{"formula": "ordered PbS₀.₈Se₀.₂", "sg": "Immm, no. 71", "xc": "DFT-LDA", "remark": "doubtful: the gap is so narrow that the bands may be crossed or inverted", "theoretical minimum vertical band gap [eV]": 0.106}
{"formula": "(100) ordered Sn₀.₅Ge₀.₅O₂ surface", "sg": "P-42₁m, no. 113", "case": "9.2 Å film", "xc": "DFT (PBEsol)", "theoretical minimum vertical band gap [eV]": 1.658}
{"formula": "CdI2-type HfS₂", "xc": "HSE06@PBE", "theoretical minimum vertical band gap [eV]": 2.806}
{"formula": "SnSiGe2", "sg": "R3m", "case": "(11-20) surface, 6.3 Å film, hydrogen-capped", "xc": "DFT-LDA", "theoretical minimum vertical band gap [eV]": 1.473}
{"formula": "(010) ordered GeS₀.₂Se₀.₄Te₀.₄ surface", "sg": "Cm, no. 8", "case": "4.0 Å film", "xc": "HSEsol", "theoretical minimum vertical band gap [eV]": 1.940}
{"formula": "HgCdSTe", "sg": "P3m1", "case": "(11-20) surface, 4.4 Å film", "xc": "DFT (PBEsol)", "theoretical minimum vertical band gap [eV]": 1.846}
{"formula": "AgTaS3", "sg": "Pnma", "case": "(001) surface, 18.4 Å film", "xc": "HSE06@PBE", "theoretical minimum vertical band gap [eV]": 1.421}
{"formula": "(010) ordered Ge₀.₅Si₀.₅O₂ surface", "sg": "Cmmm, no. 65", "case": "9.2 Å film", "xc": "HSE06@PBE", "theoretical minimum vertical band gap [eV]": 3.949}
{"formula": "RhLiRb₂Cl₆", "sg": "P-3m1, no. 164", "xc": "r2SCAN meta-GGA", "theoretical minimum vertical band gap [eV]": 2.092}
{"formula": "Ga5P2As3", "sg": "Imm2", "experiment": "GaAs0.6P0.4 (alloy, F-43m): band gap = 1.91 eV (300 K)", "xc": "DFT (PBE)", "theoretical minimum vertical band gap [eV]": 1.037}
{"formula": "diamond cubic Si", "sg": "Fd-3m", "case": "(111) surface, 6.3 Å film, hydrogen-capped", "experiment": "bulk Si (Fd-3m): smallest direct gap = 3.34 eV (at zone centre)", "xc": "DFT-LDA", "theoretical minimum vertical band gap [eV]": 1.841}
{"formula": "MoSeTe", "sg": "P-3m1, no. 164", "xc": "rev-vdW-DF2", "theoretical minimum vertical band gap [eV]": 1.229}
{"formula": "AlAs", "case": "film, in (110) orientation,, about 12 Å thick, with P for the outermost As", "xc": "DFT (PBE)", "theoretical minimum vertical band gap [eV]": 1.544}
{"formula": "(001) BeLiAs surface", "sg": "P4/nmm, no. 129", "case": "18.2 Å film", "xc": "vdW-DF-C09", "theoretical minimum vertical band gap [eV]": 1.227}
{"formula": "ordered Sb₂Se₀.₅S₀.₅Te₂", "sg": "Pm, no. 6", "case": "2D form, 1 layer", "xc": "optB88-vdW", "theoretical minimum vertical band gap [eV]": 1.066}
{"formula": "(010) monoclinic Ga₂S₃ surface", "case": "13.1 Å film", "experiment": "bulk Ga2S3 (Cc): band gap = 3.2 eV", "xc": "GLLB-SC", "theoretical minimum vertical band gap [eV]": 3.310}